With EAM (force field), we obtain for Co1 Fe6 Pt1 (space group R-3m, no. 166) an elastic stiffness coefficient c44 of 73.75 GPa, a Poisson's ratio νH in the Hill approximation of 0.322, a polycrystalline longitudinal sound velocity of 5.561 km s⁻¹, a speed of sound (shear waves, polycrystal) of 2.852 km s⁻¹ and an elastic Debye temperature θD of 420.8 K.
With PET-MAD-S 1.6+D3(BJ) (machine-learned potential), we obtain for ordered Ge₀.₂Si₀.₈C (space group I-4, no. 82) (uniaxially strained by -3% along [110]) a mean atomic volume of 10.4 Å³/atom.
With PBE, we obtain for Al1 B1 P2 (space group P3m1, no. 156) (biaxially strained by +2% in the (0001) plane, cell otherwise fixed) a hole effective mass mh* harmonically averaged over directions of 0.417 m_e.
Calculations on a sheet of Al2 Ga1 In1 Se3 Te1 (biaxial in-plane strain ε = -2%) with PBE (remark: doubtful) yield an ionization potential (IP) of 5.56 eV.
With PBE, we obtain for Mo1 Nb1 S2 Se2 (space group P-6m2, no. 187) a density of states at the Fermi level of 0.501 states/eV per atom.
Calculations on a sheet of MoSSe (on the lattice of GeSSe) with PBE yield a wavenumber of the lowest-lying optical phonon at the Brillouin zone centre (negative if imaginary) of 80.33 cm⁻¹.
With GFN1-xTB (tight binding), we obtain for InAl2As3 (space group Imm2) a mean atomic volume of 22.8 Å³/atom.
Calculations on InAuH2O4 (space group Pm) with r2SCAN yield a DOS within ~0.2 eV of EF of 0.284 states/eV per atom.
With HSE06, we obtain for YIn2AlN4 (space group I4/mmm) a calculated minimum direct band gap of 1.555 eV.
With LDA, we obtain for ordered TiGa₀.₂₅Al₀.₇₅ (space group Pmmm, no. 47) (biaxially strained by +1.5% in the (010) plane, cell otherwise fixed) a density of states at the Fermi level of 0.874 states/eV per atom.
Calculations on ordered MoS₁.₅Te₀.₅ (space group Imm2, no. 44) (uniaxially strained by +1.6% along [100]) with PBE+D3(BJ) yield a mean atomic volume of 19.4 Å³/atom.
Calculations on La2 Na2 O10 Si3 (space group I4/mmm, no. 139) with r2SCAN+D3(BJ) yield a mean atomic volume of 10.6 Å³/atom.
With PBE+D3(BJ), we obtain for I2 S1 Sb2 Se1 (space group Pmn2₁, no. 31) ((001) plane strained biaxially by -2%) a mean atomic volume of 29.2 Å³/atom.
Calculations on BST 50/50 (space group Fm-3m, no. 225) with rigid-ion Morse (force field) yield a mean atomic volume of 12.5 Å³/atom.
With PBEsol, we obtain for Cu3 Na1 O2 (space group R-3m, no. 166) (external pressure of 5 GPa) a static k value of 9.5.
Calculations on Al1 Be4 Cu1 (space group F-43m, no. 216) with PBE yield a mean atomic volume of 9.6 Å³/atom.
With PBE, we obtain for ZrMo2O8 (space group C2/c) (-2% uniaxial strain along [100]) an E_strained − E_unstrained of 1.287 meV per atom and a σ (uniaxial, tension positive) of -1.523 GPa.
With PBE, we obtain for ordered AlP₀.₇₅As₀.₂₅ (space group Cm, no. 8) ((001) plane strained biaxially by +3.6%) a static k value of 11.2.
Calculations on Ag2 Al1 Cu1 (space group P4/mmm, no. 123) with PBEsol yield a formation energy per atom of -0.07 eV per atom.
Calculations on O4 Pt1 Rh1 (space group Cmmm, no. 65) (uniaxially strained by -1.5% along [010]) with MACE-MPA-0 (machine-learned potential) yield an E_strained − E_unstrained of 2.183 meV per atom and a σ (uniaxial, tension positive) of -4.272 GPa.
With PBEsol, we obtain for Ge2 S3 Sn1 (space group P4/mmm, no. 123) a formation energy per atom of -0.30 eV per atom.
Calculations on rock-salt barium monosulfide (space group Fm-3m, no. 225) with MACE-MPA-0 (machine-learned potential) yield a mean atomic volume of 33.8 Å³/atom. When it is measured, the volume is 32.58 Å³/atom (diffraction).
With HSE06, we obtain for a sheet of hafnium(IV) selenide an E_vac − E_CBM of 4.78 eV.
Calculations on ordered Sn₀.₅Ge₀.₅Se (space group Pmc2₁, no. 26) with HSE06@PBE yield a calculated VBM–CBM gap of 1.08 eV.